At the r2SCAN level, the Mg-Ag-Ga compound MgAg₄Ga₄ (C2/m) shows an elastic constant (C44) of 8.8 GPa and an elastic constant (C15) of 0.1 GPa.
According to r2SCAN, the Ni-Cu-Au compound Ni₃Cu₄Au₂ (C2/m) has a field gradient Vzz (Au) of -3.20 ×10²¹ V/m², a field gradient's asymmetry (Au) of 0.75, a quadrupole coupling size (Au) of 42.3 MHz and a highest NQR line (Au) of 23.1 MHz.
At the r2SCAN shifted to the HSE06 gap level, AgV3O8 (C2/m) shows a direct absorption at 589 nm of 19 per μm.
According to r2SCAN+rVV10, rubidium mercury zinc chloride (RbHgZnCl₅) (C2/c) has a field gradient Vzz (Hg) of -23.8 ×10²¹ V/m² and a field gradient's asymmetry (Hg) of 0.29.
Experiment gives DyNiSb (F-43m) a band gap of 0.13 eV (quoted experiment). According to revTPSS, dysprosium nickel antimonide (DyNiSb) (F4̄3m) (remark: 4f levels left out) has a calculated band gap of 0.29 eV.
According to r2SCAN, Au₆BiGe₂ (C2/m) has a field gradient's asymmetry (Bi) of 0.09.
According to r2SCAN with HSE06 band edges, the point defect Li(Mg) in copper magnesium gallium selenide (CuMg₂GaSe₄) (I4̄2m) (remark: further charges may be stable) has a relaxation energy (electron capture at charge 0) of 0.15 eV, an emission peak if radiative (electron capture at charge 0) of 1.57 eV and an emission width at 300 K (electron capture at charge 0) of 0.20 eV.
According to HSE06, Na2CeYF8 (I-4m2) has a calculated band gap of 4.73 eV.